{"compound": "TlCuTiS3", "space_group": "Cmcm", "method": "r²SCAN", "mean atomic volume [Å^3/atom]": 20.1}
{"compound": "Ba2YNbO6", "space_group": "Fm-3m", "expt.": "volume = 14.99 Å³/atom (diffraction)", "method": "r²SCAN", "mean atomic volume [Å^3/atom]": 15.1}
{"compound": "LiMg4Cu4Ge4 (lithium magnesium copper germanide)", "space_group": "P-42m", "method": "r2SCAN+rVV10", "mean atomic volume [Å^3/atom]": 15.7}
{"compound": "CoIr2SeS3", "space_group": "R-3m", "method": "r2SCAN+rVV10", "mean atomic volume [Å^3/atom]": 17.6}
{"compound": "Zn3TiSn2N6 (zinc titanium tin nitride)", "space_group": "Pmc21", "method": "r²SCAN", "mean atomic volume [Å^3/atom]": 12.9}
{"compound": "InSnGeTe3", "space_group": "P3m1", "method": "r²SCAN", "mean atomic volume [Å^3/atom]": 29.5}
{"compound": "Hg2PoF5", "space_group": "P41212", "method": "r2SCAN+rVV10", "mean atomic volume [Å^3/atom]": 18.1}
{"compound": "RaTiO3", "space_group": "R3m", "method": "r²SCAN", "mean atomic volume [Å^3/atom]": 13.9}
{"compound": "ZnSiO3 ilmenite", "expt.": "ZnSiO3 (C2/c): volume = 11.05 Å³/atom (diffraction)", "method": "HSE06", "mean atomic volume [Å^3/atom]": 9.0}
{"compound": "Na2MgZnP2 (sodium magnesium zinc phosphide)", "space_group": "P-6m2", "method": "r²SCAN", "mean atomic volume [Å^3/atom]": 20.9}
{"compound": "CuCdBe2AlTe5", "space_group": "P1", "method": "r2SCAN+rVV10", "mean atomic volume [Å^3/atom]": 26.4}
{"compound": "BaCr2P2 (barium chromium phosphide)", "space_group": "I4/mmm", "method": "r²SCAN", "mean atomic volume [Å^3/atom]": 20.6}
{"compound": "PrFeO4 (praseodymium iron oxide)", "space_group": "Cmc21", "method": "r²SCAN", "mean atomic volume [Å^3/atom]": 11.6}
{"compound": "AlB2", "space_group": "P6/mmm", "method": "r²SCAN", "mean atomic volume [Å^3/atom]": 8.5}
{"compound": "alpha-P3N5", "space_group": "C2/c", "expt.": "P3N5 (Imm2): volume = 9.25 Å³/atom (diffraction)", "method": "r²SCAN", "mean atomic volume [Å^3/atom]": 12.3}
{"compound": "ZnS (zinc sulfide)", "space_group": "P42/mnm", "expt.": "ZnS (8-layer polytype, P63mc): volume = 19.71 Å³/atom (diffraction)", "method": "HSE06", "mean atomic volume [Å^3/atom]": 21.0}